Simulation summary

formula  symmetry  case  method  remark  result  measured
cubic MnGa$_4$  Im-3m  -  DFT (PBEsol)  -  largest local magnetic moment (spin contribution) 1.224 μB  ordered moment 0.8 μB (cubic PtHg4 type, for Mn, 1.5 K, neutron powder diffraction)
rock-salt potassium iodide  -  -  PET-OMAD-S+D3(BJ) (machine-learned potential)  -  speed of sound (longitudinal, polycrystalline) 2.640 km s⁻¹; shear sound speed (polycrystalline) 1.359 km s⁻¹; elastic Debye temperature θ$_D$ 132.7 K  longitudinal speed of sound 2.57 km/s (298 K), transverse speed of sound 1.371 km/s (NaCl structure, polycrystal, derived from elastic constants and density, VRH average), Debye temperature 132 K (cubic)
tetragonal CuSnO$_2$  P4mm  -  MACE-MPA-0 (machine-learned potential)  doubtful: it includes the strain energy of another functional's geometry  enthalpy of formation -0.95 eV per atom  -
ZnSn3Te4  Pm-3m  -  DFT (PBE)  -  cell volume per atom 30.8 Å3/atom  -
rhombohedral CrHfC$_2$  R-3m  -  DFT (PBE)  doubtful  D$_{calc}$ 10.20 g/cc; average nearest-neighbor distance ⟨d$_{NN}$⟩ 2.144 Å; a-axis lattice constant 3.096 Å; c lattice constant 14.98 Å; mean Hf-site bond distance (CN = 6) 2.261 Å  -
Zn5SeTe4  Imm2  +2.25% biaxial strain in the (001) plane, other dimensions held  Stillinger-Weber (force field)  -  elastic strain energy 11.21 meV per atom; average in-plane stress (σ$_{xx}$ + σ$_{yy}$)/2 (tensile > 0) 2.797 GPa  -
trigonal calcium zirconate  P3m1  +2% (0001) biaxial strain, out-of-plane dimension fixed  DFT-LDA  -  elastic strain energy 12.08 meV per atom; average in-plane stress (σ$_{xx}$ + σ$_{yy}$)/2 (tensile > 0) 8.111 GPa  -
monoclinic AlBP$_2$  Pm  +1% uniaxial deformation along [001], cell otherwise fixed  CHGNet 0.3.0 (machine-learned potential)  -  elastic strain energy 0.877 meV per atom; uniaxial stress (+ tensile, − compressive) 1.701 GPa  -
trigonal HgZnS$_2$  P3m1  -  DFT (r2SCAN)  doubtful: the gap is so narrow that the bands may be inverted  harmonic mean of the directional hole effective masses 0.254 m_e  -
Co3PtSi4  R3  -  GFN1-xTB (tight binding)  -  lowest zone-centre optic mode frequency (negative when imaginary) 92.77 1/cm  -
L12 MnNi$_3$  -  -  DFT-LDA  -  electronic DOS in a window of about ±0.2 eV centered on the Fermi energy 1.345 states/eV per atom; spin polarization P close to the Fermi level 17.09 %; largest local magnetic moment (spin contribution) 2.936 μB  ordered moment 3.18 μB (powder, for Mn, ordered, W = 0.905, neutron diffraction)
rhombohedral Ag$_3$Cu$_3$Al$_2$  R-3m  biaxially strained by -3.6% in the (0001) plane  MACE-MPA-0 (machine-learned potential)  -  cell volume per atom 14.3 Å3/atom  -